Compound  Symmetry  experimental value  Method  Result
gadolinium scandate  Pnma  -  optB88-vdW  Gd spin moment 6.79 Bohr magnetons
gadolinia  Ia-3  -  optB88-vdW  Gd spin moment 6.80 Bohr magnetons
huntite-type gadolinium iron borate  -  -  r2SCAN+D3  Gd spin moment 6.90 Bohr magnetons; Fe spin moment 3.94 Bohr magnetons
perovskite gadolinium manganite  -  -  PBE+U  Gd spin moment 6.79 Bohr magnetons; Mn spin moment 3.39 Bohr magnetons
cubic Laves phase Rh₂Gd  -  -  RPBE  Gd spin moment 7.00 Bohr magnetons
gadolinium orthoferrite (GdFeO₃)  -  -  DFT-PBEsol  Gd spin moment 6.77 Bohr magnetons; Fe spin moment 3.44 Bohr magnetons
gadolinium mononitride  Fm-3m  GdN (Fm-3m): ordered moment = 7 μB (film, 79.4 nm, for Gd, SQUID saturation magnetisation)  optB88-vdW  Gd spin moment 6.86 Bohr magnetons
Gd₅Si₃  P6₃/mcm  -  vdW-DF2  Gd spin moment 7.07 Bohr magnetons